{"formula": "tetragonal GaSb (gallium antimonide)", "sg": "I4̄m2", "xc": "PBEsol", "remark": "without LO-TO splitting", "top zone-centre optical mode [cm-1]": 148, "experimental value": "GaSb (zinc blende, F-43m): highest zone-centre phonon = 225.6 cm⁻¹ (Raman scattering)"}
{"formula": "monoclinic Pt₂SSe₇Ta₂", "sg": "Pm", "case": "ε_biax = +2.25% in the (001) plane", "xc": "PBE+D3(BJ)", "volume per atom [A^3/atom]": 21.1}
{"formula": "2H-tungsten diselenide", "xc": "r2SCAN+rVV10", "calculated E_g^dir [eV]": 1.637, "experimental value": "smallest direct gap = 1.69 eV (as the energy of the A exciton, extrapolated to 0 K, by reflectance contrast spectroscopy, on a flake 20 nm thick)"}
{"formula": "MnFe2Pd", "sg": "P-6m2", "case": "on the lattice of MnFe2Co", "xc": "PBEsol", "net spin moment [μ_B/atom]": 0.00}
{"formula": "trigonal SiSn₇", "sg": "P3m1", "case": "ε_biax = +0.75% in the (0001) plane", "xc": "PBEsol", "volume per atom [A^3/atom]": 33.2}
{"formula": "trigonal Ge₉Pb₃Sn₄", "sg": "P3m1", "xc": "r2SCAN", "electronic DOS in a window of about ±0.4 eV centered on the Fermi energy [states/eV per atom]": 0.176}
{"formula": "tetragonal HfO₆Pb₂Zr", "sg": "P4mm", "xc": "SevenNet-l3i5 (machine-learned potential)", "heat of formation [eV atom⁻¹]": -2.50}
{"formula": "rhombohedral Hg₂SeTe", "sg": "R3m", "case": "using the Cd₂SeTe cell parameters", "xc": "r2SCAN", "lowest zone-center optical phonon frequency (negative if imaginary) [cm-1]": 16.04}
{"formula": "trigonal Hg₂SSe", "sg": "P3m1", "case": "+2% strain applied along the [0001] axis", "xc": "vdW-DF", "volume per atom [A^3/atom]": 30.8}
{"formula": "hexagonal CdNa₂O₄Sn", "sg": "P6̄m2", "xc": "PBEsol", "remark": "doubtful: it includes the strain energy of another functional's geometry", "heat of formation [eV atom⁻¹]": -1.40}
{"formula": "ReRu9", "sg": "P-6m2", "case": "+0.5% biaxial strain in the (0001) plane", "xc": "LDA", "(0001) out-of-plane strain [%]": -0.262}
{"formula": "orthorhombic BCoFe", "sg": "Ima2", "xc": "PBE", "net spin moment [μ_B/atom]": 0.96}
{"formula": "cubic barium titanate", "xc": "TPSS", "remark": "doubtful: it includes the strain energy of another functional's geometry", "ΔE relative to Amm2 [meV atom⁻¹]": -5.27}
{"formula": "orthorhombic NbO₈TaW₂", "sg": "Cmm2", "case": "ε_biax = +1% in the (010) plane", "xc": "r2SCAN", "remark": "doubtful: the cells may differ in a second way, such as a distortion that only some of them made, so their differences needn't come from the stated change", "electronic DOS in a window of about ±0.4 eV centered on the Fermi energy [states/eV per atom]": 0.344, "strain energy per atom [meV atom⁻¹]": 18.87, "direction-averaged in-plane stress σ_ip (positive for tension) [GPa]": 4.950}
{"formula": "orthorhombic Mg₂STe₃Zn₂", "sg": "Pmm2", "xc": "r2SCAN", "electron effective mass m* [m_0]": 0.19}
{"formula": "rhombohedral Ge₂PbSn", "sg": "R3m", "xc": "r2SCAN", "electronic DOS in a window of about ±0.2 eV centered on the Fermi energy [states/eV per atom]": 0.079}